Computed values

EAM (force field) run on TaFePtPd in #119 (remark: doubtful: it relaxed to a cell whose proportions differ from the given one's by over 8%) finished: lowest ω_opt(Γ) (< 0 if imaginary) = 125.9 1/cm
HSE06 hybrid DFT run on Ba3SiO5 in #215 finished: formation energy per atom = -2.96 eV per atom
r2SCAN meta-GGA run on V2Pd in #129 finished: formation energy per atom = -0.20 eV per atom
PET-OMAD-S (machine-learned potential) run on MgSO4 in #216 finished: volume per atom = 20.0 Å^3/atom; vs lab value: MgSO4 (Pnma): volume 11.35 Å³/atom (diffraction)
AM05 run on Cd2Zn2S3Se in #6 finished: formation energy per atom = -0.64 eV per atom
HSE06 hybrid DFT run on Ba2Rh2Si in #166 finished: formation energy per atom = -0.66 eV per atom
vdW-DF2 run on O1-NiO2 (remark: doubtful: it relaxed to a cell whose proportions differ from the given one's by over 8%) finished: lowest ω_opt(Γ) (< 0 if imaginary) = 455.9 1/cm
BEEF-vdW run on SnPdTe3S in Cm finished: mean density of states in a window of roughly ±0.2 eV centred on E_F = 0.484 states/eV per atom
r²SCAN+rVV10 run on IrO2 in Pa-3 finished: mean density of states in a window of roughly ±0.4 eV centred on E_F = 0.617 states/eV per atom
r2SCAN meta-GGA run on RuNi3Al4 in #229 finished: electron-phonon coupling parameter = 0.241, 300 K electron mean free path = 10.38 nm
SOGGA run on CuIn2Sn2 in #42 finished: mean density of states in a window of roughly ±0.4 eV centred on E_F = 0.453 states/eV per atom
HSE06 hybrid DFT run on Y2N in #166 finished: lowest ω_opt(Γ) (< 0 if imaginary) = 138.1 1/cm